{"compound": "rutile germanium dioxide", "system": "+0.8% biaxial strain in the (001) plane", "method": "PBE", "volume [Å³ per atom]": 9.9, "observed": "unstrained GeO2 (P42/mnm): volume 9.21 Å³/atom (diffraction)"}
{"compound": "ordered In1.5Al0.5O3", "space_group": "R3, No. 146", "system": "-1.6% biaxial strain in the (0001) plane", "method": "LDA", "volume [Å³ per atom]": 11.1}
{"compound": "gallium tantalate (GaTaO4)", "space_group": "Cmc2_1, No. 36", "method": "PBE", "volume [Å³ per atom]": 13.0}
{"compound": "Sc2InN3", "space_group": "Immm, No. 71", "method": "LDA", "volume [Å³ per atom]": 11.4}
{"compound": "10H-SiC", "space_group": "P3m1", "method": "PBEsol", "volume [Å³ per atom]": 10.3, "observed": "volume 10.34 Å³/atom (diffraction)"}
{"compound": "LiAgTaNbO6", "space_group": "R3, No. 146", "method": "PET-MAD-S 1.6 (machine-learned potential)", "volume [Å³ per atom]": 11.5}
{"compound": "ordered Hf0.5Zr0.5S2", "space_group": "P-3m1, No. 164", "system": "-4.5% uniaxial strain along [1-100]", "method": "PBE+D3(BJ)", "volume [Å³ per atom]": 21.0}
{"compound": "CeYCo6B4", "space_group": "P6/mmm, No. 191", "system": "-1.5% biaxial strain in the (0001) plane", "method": "PBEsol", "volume [Å³ per atom]": 10.4}
{"compound": "ZrCu", "space_group": "P4/nmm, No. 129", "method": "PET-OMat-S (machine-learned potential)", "volume [Å³ per atom]": 17.5}
{"compound": "osmium monosilicide (OsSi)", "space_group": "P6_3/mmc, No. 194", "system": "started as wurtzite", "method": "LDA", "volume [Å³ per atom]": 16.9, "observed": "OsSi (P213): volume 13.22 Å³/atom (diffraction)"}
{"compound": "Sn3Zn2CdS3Se3", "space_group": "P31m, No. 157", "method": "r2SCAN", "volume [Å³ per atom]": 29.1}
{"compound": "Ge5Si3", "space_group": "Pmm2", "system": "-1.5% uniaxial strain along [100]", "method": "PBEsol", "volume [Å³ per atom]": 21.6}
{"compound": "TiTa", "space_group": "Cmmm", "system": "+1.2% uniaxial strain along [100]", "method": "CHGNet 0.3.0 (machine-learned potential)", "volume [Å³ per atom]": 17.7}
{"compound": "karrooite (MgTi2O5)", "space_group": "Cmcm", "system": "at 3 GPa", "method": "PET-OMat-S (machine-learned potential)", "volume [Å³ per atom]": 11.5, "observed": "MgTi2O5 (Cmcm) at ambient pressure: volume 11.37 Å³/atom (diffraction)"}
{"compound": "Ga2NAs", "space_group": "P3m1, No. 156", "system": "-2.4% biaxial strain in the (0001) plane", "method": "MACE-MPA-0+D3(BJ) (machine-learned potential)", "volume [Å³ per atom]": 16.2}
{"compound": "ScInAl2O6", "space_group": "R3", "system": "-2% biaxial strain in the (0001) plane", "method": "PET-OMAD-S (machine-learned potential)", "volume [Å³ per atom]": 9.7}